First-principles data

Crystal  Space group  System  Method  Remark  Result  lab value
As2CaO6  P63/mcm, No. 193  temperature: 300  Boltzmann equation in the hybrid HSE06  -  mean lattice thermal conductivity at 300 K by the Boltzmann equation in HSE06 19.98 W/(m K); lattice thermal conductivity in its worst direction at 300 K by the Boltzmann equation in HSE06 8.05 W/(m K); ratio of the best direction's lattice thermal conductivity to the worst's at 300 K by the Boltzmann equation in HSE06 3.22; mean width of the phonons, as a share of their frequency, at 300 K by the Boltzmann equation in HSE06 0.82 %; share of the lattice thermal conductivity that is tunnelling between modes at 300 K by the Boltzmann equation in HSE06 2.33 %  -
Nd2O5PdPt  Pm, No. 6  temperature: 300  Boltzmann equation in the hybrid HSE06  -  mean lattice thermal conductivity at 300 K by the Boltzmann equation in HSE06 6.74 W/(m K); lattice thermal conductivity in its worst direction at 300 K by the Boltzmann equation in HSE06 5.79 W/(m K); ratio of the best direction's lattice thermal conductivity to the worst's at 300 K by the Boltzmann equation in HSE06 1.38; mean width of the phonons, as a share of their frequency, at 300 K by the Boltzmann equation in HSE06 1.17 %; share of the lattice thermal conductivity that is tunnelling between modes at 300 K by the Boltzmann equation in HSE06 4.36 %  -
potassium cuprate(III)  Cmcm, No. 63  temperature: 300  Boltzmann equation in the hybrid HSE06  -  mean lattice thermal conductivity at 300 K by the Boltzmann equation in HSE06 6.45 W/(m K); lattice thermal conductivity in HSE06 at 300 K in the worst direction 1.78 W/(m K); ratio of the lattice thermal conductivity in HSE06 at 300 K in the best direction to that in the worst 8.3; mean width of the phonons, as a share of their frequency, in HSE06 at 300 K 2.7 %; share of the lattice thermal conductivity that is tunnelling between modes at 300 K by the Boltzmann equation in HSE06 4.79 %  -
vanadium(II) fluoride  Pa-3, No. 205  temperature: 300  Boltzmann equation in the hybrid HSE06  without scattering by spins  mean lattice thermal conductivity at 300 K by the Boltzmann equation in HSE06 14.97 W/(m K); lattice thermal conductivity in its worst direction at 300 K by the Boltzmann equation in HSE06 14.97 W/(m K); ratio of the best direction's lattice thermal conductivity to the worst's at 300 K by the Boltzmann equation in HSE06 1.00  -
PbPdTi  F-43m, No. 216  temperature: 300  Boltzmann equation in the hybrid HSE06  -  mean lattice thermal conductivity at 300 K by the Boltzmann equation in HSE06 10.05 W/(m K); lattice thermal conductivity in its worst direction at 300 K by the Boltzmann equation in HSE06 10.05 W/(m K); ratio of the best direction's lattice thermal conductivity to the worst's at 300 K by the Boltzmann equation in HSE06 1.00; mean width of the phonons, as a share of their frequency, at 300 K by the Boltzmann equation in HSE06 1.01 %; share of the lattice thermal conductivity that is tunnelling between modes at 300 K by the Boltzmann equation in HSE06 0.85 %  -
BaMgO6Pd2  P-31m, No. 162  temperature: 300  Boltzmann equation in the hybrid HSE06  -  mean lattice thermal conductivity at 300 K by the Boltzmann equation in HSE06 10.57 W/(m K); lattice thermal conductivity in HSE06 at 300 K in the worst direction 2.46 W/(m K); ratio of the lattice thermal conductivity in HSE06 at 300 K in the best direction to that in the worst 6; mean width of the phonons, as a share of their frequency, in HSE06 at 300 K 1.0 %; share of the lattice thermal conductivity that is tunnelling between modes at 300 K by the Boltzmann equation in HSE06 1.99 %  -
B2CoCrO6  R-3, No. 148  temperature: 300  Boltzmann equation in the hybrid HSE06  without scattering by spins  mean lattice thermal conductivity at 300 K by the Boltzmann equation in HSE06 51.56 W/(m K); lattice thermal conductivity in its worst direction at 300 K by the Boltzmann equation in HSE06 46.42 W/(m K); ratio of the best direction's lattice thermal conductivity to the worst's at 300 K by the Boltzmann equation in HSE06 1.17  -
Ca2PtO4  Pbam  temperature: 300  Boltzmann equation in the hybrid HSE06  -  mean lattice thermal conductivity at 300 K by the Boltzmann equation in HSE06 16.10 W/(m K); lattice thermal conductivity in HSE06 at 300 K in the worst direction 7.34 W/(m K); ratio of the lattice thermal conductivity in HSE06 at 300 K in the best direction to that in the worst 4.1; mean width of the phonons, as a share of their frequency, in HSE06 at 300 K 1.2 %; share of the lattice thermal conductivity that is tunnelling between modes at 300 K by the Boltzmann equation in HSE06 1.99 %  -
argutite (germania)  -  temperature: 300  Boltzmann equation in the hybrid HSE06  -  mean lattice thermal conductivity at 300 K by the Boltzmann equation in HSE06 46.47 W/(m K); lattice thermal conductivity in its worst direction at 300 K by the Boltzmann equation in HSE06 38.28 W/(m K); ratio of the best direction's lattice thermal conductivity to the worst's at 300 K by the Boltzmann equation in HSE06 1.64; mean width of the phonons, as a share of their frequency, at 300 K by the Boltzmann equation in HSE06 0.89 %; share of the lattice thermal conductivity that is tunnelling between modes at 300 K by the Boltzmann equation in HSE06 0.55 %  GeO2 (P42/mnm): thermal conductivity 52.9 W/(m K) (film, 1100 nm, along c, 300 K, time-domain thermoreflectance)
GeHgK2Te4  I-42m, No. 121  temperature: 300  Boltzmann equation in the hybrid HSE06  -  mean lattice thermal conductivity at 300 K by the Boltzmann equation in HSE06 0.58 W/(m K); lattice thermal conductivity in its worst direction at 300 K by the Boltzmann equation in HSE06 0.35 W/(m K); ratio of the best direction's lattice thermal conductivity to the worst's at 300 K by the Boltzmann equation in HSE06 3.00; mean width of the phonons, as a share of their frequency, at 300 K by the Boltzmann equation in HSE06 6.75 %; share of the lattice thermal conductivity that is tunnelling between modes at 300 K by the Boltzmann equation in HSE06 17.43 %  -
BaCu2O4  Cmmm, No. 65  temperature: 300  Boltzmann equation in the hybrid HSE06  -  mean lattice thermal conductivity at 300 K by the Boltzmann equation in HSE06 13.34 W/(m K); lattice thermal conductivity in its worst direction at 300 K by the Boltzmann equation in HSE06 3.81 W/(m K); ratio of the best direction's lattice thermal conductivity to the worst's at 300 K by the Boltzmann equation in HSE06 8.17; mean width of the phonons, as a share of their frequency, at 300 K by the Boltzmann equation in HSE06 1.47 %; share of the lattice thermal conductivity that is tunnelling between modes at 300 K by the Boltzmann equation in HSE06 1.91 %  -
CaFeN  P4/mmm, No. 123  temperature: 300  Boltzmann equation in the hybrid HSE06  without scattering by electrons or spins, k-mesh untested; metallic, and in good metals electrons carry most of the heat; the lattice part leaves out scattering by electrons, so may be too high  mean lattice thermal conductivity at 300 K by the Boltzmann equation in HSE06 32.74 W/(m K); lattice thermal conductivity in its worst direction at 300 K by the Boltzmann equation in HSE06 16.22 W/(m K); ratio of the best direction's lattice thermal conductivity to the worst's at 300 K by the Boltzmann equation in HSE06 4.06  -